Simulation summary

* alpha-AlF3 (R-3c): RPBE//rev-vdW-DF2 (remark: not checked against measurements) formation energy -3.37 eV/atom; vs measured: formation enthalpy = -1510 kJ/mol (298 K, Kubaschewski thermochemical tables)
* (3 NH₂ + NH₃)/GaN(0001) with one adsorbate atop every surface Ga, band of the N-H stretch of hydrogen-bonded NH3 bonded to Ga (mixed with the N-H stretch of hydrogen-bonded NH2 bonded to Ga; the highest in wavenumber of 3 such; 3 modes per cell), cell covering 1.0 square nanometres: rev-vdW-DF2 (remark: the slab has an unscreened polarization field) harmonic wavenumber (intensity-weighted mean) 3239 cm-1
* Si2N2O (Cmc21), Al on Si's site, net spin 2 μB at charge +1 and 1 μB at charge 0: HISS (remark: such barriers missed their lab check, and real ones can be far lower) classical capture barrier from the configuration-coordinate curves (hole capture at charge 0) 0.10 eV
* a-InGaZnO₄ (cooling rate 270 K/ps), O atom (bonded to 1 Ga and 2 Zn; 3.74 Å from the defect) at interstitial H (charge -1; as a hydroxyl; nearest metals Ga at 2.3 Å, Ga at 2.6 Å, In at 2.9 Å, Ga at 2.9 Å and Zn at 3.0 Å): HSE06 on r2SCAN geometries (remark: such values missed their lab check; a learned potential made the glass; metals trap two of the electrons, and in HSE06 such forms are almost never as stable as charge +1; includes a lasting rearrangement of the glass) quadrupole coupling C_Q of ¹⁷O 5.09 MHz
* an isolated pair of neutral P and Kr atoms, lowest electronic state found, relative to the separate atoms: scalar-relativistic LDA (remark: not checked against measurements) interaction energy (1.8 Å apart) 4.296 eV, interaction energy (2 Å apart) 2.120 eV, interaction energy (2.2 Å apart) 1.287 eV, interaction energy (2.4 Å apart) 1.038 eV, interaction energy (2.6 Å apart) 0.472 eV, interaction energy (2.8 Å apart) 0.176 eV
* quartz-type GeO₂, hydrogen at an interstitial site complexed with an oxygen vacancy defect, charge-state-specific ground-state geometry: DFT-HSE06 (remark: not checked against measurements) relaxation volume (charge +1, Fermi level at the valence band top) -12.0 Å³, relaxation volume (charge +1, Fermi level at the conduction band bottom) -3.0 Å³, slope of the formation energy with tensile biaxial strain in the (001) plane (charge +1, Fermi level at the valence band top) 49 meV/%, slope of the formation energy with tensile strain under uniaxial stress along [100] (charge +1, Fermi level at the valence band top, minimum over orientations) -1 meV/%, slope of the formation energy with tensile strain under uniaxial stress along [100] (charge +1, Fermi level at the valence band top, maximum over orientations) 34 meV/%
* amorphous ternary oxide containing indium and gallium in a mole ratio of 1 to 2, O atom (bonded to 2 In and 2 Ga; 3.51 Å from the defect) at interstitial H (charge -1; as a hydroxyl; nearest metals In at 2.4 Å, In at 2.7 Å, In at 2.7 Å, In at 2.8 Å and In at 3.0 Å): DFT-r2SCAN (remark: not checked against measurements; a learned potential made the glass; it may ionize in a larger cell; metals trap two of the electrons, and in HSE06 such forms are almost never as stable as charge +1; includes a lasting rearrangement of the glass; without the cell's charged background, about 0.2 eV higher per unit of positive charge; with the core hole its sign may differ) initial-state O 1s binding-energy shift (relative to its element's mean in the defect-free film) 0.42 eV, initial-state O 1s binding-energy shift (relative to the same atom without the defect) 0.09 eV
* gas-phase reaction Ir(thd)(cod) + H2 → IrH(cod) + Hthd, cod: 1,5-cyclooctadiene, thd: 2,2,6,6-tetramethyl-3,5-heptanedionato: transition-state theory on PBE0-D3(BJ)//ωB97M-V (remark: not checked against measurements; the saddle lies below the separated products; oxidative addition wasn't searched) log10 of the rate per molecule in s⁻¹ under 100 Pa of the co-reactant (200 °C) -8.3, log10 of the rate per molecule in s⁻¹ under 100 Pa of the co-reactant (300 °C) -4.8, log10 of the rate per molecule in s⁻¹ under 100 Pa of the co-reactant (400 °C) -3.3
* the gas-phase dissociative electron attachment e⁻ + AsOF → AsF⁻ + O: B2GP-PLYP-D3(BJ)//ωB97X-D3(BJ) (remark: not checked against measurements) thermochemical threshold energy at 0 K 4.57 eV
* tetragonal (P42/nmc) ZrO2 with Ba on 3.12% of the cation sites and compensating vacancies on 1.56% of the O sites, clamped to the polar phase's (001) plane at -3% biaxial strain, in its own lowest orientation, one quasi-random Zr31BaO63 cell: DFT-PBEsol (remark: not checked against measurements) mean optical permittivity 5.53
* zinc-blende GaP, migration of the boron interstitial, path: the lowest for long-range travel, charge +1: DFT-r2SCAN (remark: not checked against measurements) migration barrier 0.88 eV, migration volume (positive if pressure raises the barrier) -4.6 Å³, slope of the migration barrier with tensile biaxial strain in the (001) plane (minimum over orientations) 3 meV/%, slope of the migration barrier with tensile biaxial strain in the (001) plane (maximum over orientations) 82 meV/%, slope of the migration barrier with tensile strain under uniaxial stress along [110] (minimum over orientations) 1 meV/%, slope of the migration barrier with tensile strain under uniaxial stress along [110] (maximum over orientations) 61 meV/%
* sapphire (Al₂O₃), native oxygen interstitial, charge -1, spin 1/2, about C2 symmetry, nucleus: Al with 7 O at 1.85 to 2.14 Å, 1.85 Å from the atom with the most spin, mean of 2 alike: DD-PBE0 on HSE06 geometries (remark: this charge is never the stable one; the isotropic part lacks core polarization) isotropic ²⁷Al hyperfine coupling a -35.9 MHz, axial ²⁷Al hyperfine coupling b (A∥ = a + 2b) 0.87 MHz
* an isolated pair of neutral Rb and Os atoms, lowest electronic state found, spin-unrestricted: scalar-relativistic r2SCAN expectation value of S² (0.8 Å apart) 0.75, expectation value of S² (0.9 Å apart) 0.75, expectation value of S² (1 Å apart) 0.75, expectation value of S² (1.1 Å apart) 0.75, expectation value of S² (1.2 Å apart) 0.75, expectation value of S² (1.3 Å apart) 0.76
* amorphous In-Ga-Zn oxide (In:Ga:Zn = 2:2:1), O atom (neighbours Zn at 1.94 Å (which has 4 O), Ga at 1.98 Å (5 O), Ga at 2.00 Å (5 O), In at 2.36 Å (6 O)), defect-free, quenched sample 4: r2SCAN ΔSCF (remark: not checked against measurements; a learned potential made the glass) core-level O 1s binding-energy shift (relative to its element's mean in the defect-free film) 0.33 eV
* Si₂CN₄ (Aea2), arsenic at an interstitial site: G0W0 from r2SCAN + r2SCAN relaxation energies (remark: a lower state may be missing; an unsure finite-size correction; the carriers may be the host's own; a charge may not be stable; the host's gap may be too narrow; not converged with the cell's size; not checked against measurements) transition level above valence band (-2/-3) 5.63 eV
* diamond cubic Si, substitutional cadmium, charge +1, spin 3/2, about Td symmetry, nucleus: Si with 3 Si at 2.33 Å and 1 Cd at 2.58 Å, 2.58 Å from the atom with the most spin, mean of 4 alike: r2SCAN on HSE06 geometries (remark: the isotropic part lacks core polarization) isotropic ²⁹Si hyperfine coupling a -21.5 MHz, axial ²⁹Si hyperfine coupling b (A∥ = a + 2b) -10.6 MHz